First-principles data

DFT (PBE) predicts that the (110) surface of chalcopyrite CuGaSe2 (space group I-42d) (8.0 Å film) has an ionization energy of 5.15 eV.

PBE0@PBE gives the (11-20) face of CuPt-ordered InAlP2 (space group R3m) (4.0-Å-thick slab) a calculated minimum direct band gap of 3.597 eV. As measured, Al0.5In0.5P (alloy, F-43m) has a smallest direct gap of 2.69 eV (film, 5 K).

r2SCAN meta-GGA gives nitrogen-site carbon (C_N) (site 3 of 4) in orthorhombic Ti2NbN3 (space group Pmmm) (16.7% C substitution) an average DOS within approximately ±0.4 eV of the Fermi level of 0.409 states/eV per atom.

HSE06@PBE predicts that monoclinic InGa5P6 (space group Cm) has a calculated minimum direct band gap of 2.232 eV.

revTPSS predicts that the (100) face of orthorhombic BaZnOS (space group Cmcm) (7.8-Å-thick slab) has a conduction band minimum below the vacuum level of 2.30 eV.

PET-OMat-S (machine-learned potential) gives silver-site nickel (Ni_Ag) in hexagonal AgIn3 (space group P63/mmc) (1 out of 6) a ΔE_sub of 0.35 eV.

SevenNet-l3i5 (machine-learned potential) gives trigonal MgBe3O4 (space group P3m1) a bulk modulus of 171 GPa.

DFT (PBEsol) predicts that silicon-site boron (B_Si) (site 4 of 11) in orthorhombic Ge3Si11 (space group Imm2) (4.55% B substitution) has a calculated widest band gap in the vicinity of the Fermi level of 0.253 eV and a calculated E_LUMO − E_HOMO of 0.000 eV.